Task: estimate the r2SCAN+D3(BJ) result for HfSSe in P3m1 (P3m1 atomic arrangement with 25% mixed pairs).
Answer: volume 23.6 Å³/atom

Task: estimate the SevenNet-0 (machine-learned potential) result for hexagonal La2O3 in P-3m1 (+1% biaxial strain in the (0001) plane, other dimensions held).
Answer: ΔE vs. the undeformed cell 3.043 meV per atom and ⟨σ∥⟩ (tension positive) 2.871 GPa

Q: What does HSE06@PBE give for monoclinic ZrO2 in P21/c (-3% biaxial strain in the (001) plane)?
A: The calculated VBM–CBM gap is 5.89 eV.
As measured, unstrained ZrO2 (P21/c) has a band gap of 5.5 eV.

Q: What does PBEsol give for In3P2Sb in P3m1?
A: The VRH shear modulus G is 25.52 GPa, the Young's modulus (Voigt–Reuss–Hill average) is 66.39 GPa, the second-order elastic constant C11 is 93.28 GPa, the second-order elastic constant C12 is 38.74 GPa, the second-order elastic constant C13 is 32.50 GPa and the second-order elastic constant C33 is 105.1 GPa.

Task: estimate the LDA result for CeCu3GaAl in P2/m (-1.2% biaxial strain in the (010) plane).
Answer: a-axis lattice constant 4.930 angstrom, lattice parameter b 4.129 angstrom, c-axis length 5.008 angstrom, theoretical density 7.865 g/cm^3, average nearest-neighbor distance 2.543 angstrom and smallest first-neighbour distance of aluminum 2.465 angstrom

Q: What does PBE give for Ba3Hf3Al2N2 in P-4m2?
A: The a-axis lattice constant is 4.814 angstrom, the c-axis length is 10.27 angstrom, the theoretical density is 7.184 g/cm^3 and the average nearest-neighbor distance is 2.561 angstrom.

Q: What does RPBE give for tungsten trisulfide in P4/mbm (remark: doubtful: it includes the strain energy of another functional's geometry)?
A: The E − E(P6/mmm) is -228.8 meV per atom.

Q: What does LDA give for CdHgS2 in P3m1 (biaxial ε∥ = +1.5%, (0001) plane)?
A: The volume is 25.0 Å³/atom.

Task: estimate the MACE-MPA-0 (machine-learned potential) result for CaCNP in R3m.
Answer: second-order elastic constant C44 2.07 GPa

Task: estimate the PBEsol result for zirconium silicon sulfide in P4/nmm (uniaxially strained by +1.6% along [100]) (remark: without LO-TO splitting).
Answer: highest optical phonon frequency at Γ 356 cm^-1
Experiment gives unstrained ZrSiS (tetragonal PbFCl-type, P4/nmm) a highest zone-centre phonon of 347 cm⁻¹ (single crystal, 300 K, Raman spectroscopy).

Q: What does LDA give for epsilon-molybdenum trioxide (remark: without LO-TO splitting)?
A: The highest optical phonon frequency at Γ is 1031 cm^-1.
Experiment gives MoO3 (Pnma) a highest zone-centre phonon of 996 cm⁻¹ (298 K, b_u Mo-O stretch, infrared).

Task: estimate the revTPSS result for HfTiZr2O8 in I-42m (biaxial ε∥ = +0.75%, (001) plane).
Answer: calculated VBM–CBM gap 3.55 eV

Q: What does LDA give for WMoSeTe3 in P3m1 (+1% biaxial strain in the (0001) plane)?
A: The directionally averaged hole effective mass (harmonic mean) is 1.190 m_e.

Q: What does GLLB-SC give for a sheet of WMoS4 (+1.5% biaxial strain in its plane)?
A: The calculated VBM–CBM gap is 2.25 eV.

Task: estimate the PBE result for Mg7ZnO8 in P2/m (-3% biaxial strain in the (010) plane).
Answer: static dielectric constant ε0 10.8

Q: What does r2SCAN give for rock-salt hafnium carbide in Fm-3m (biaxial ε∥ = -1.6%, (001) plane)?
A: The N(E) within ~0.2 eV of EF is 0.130 states/eV per atom.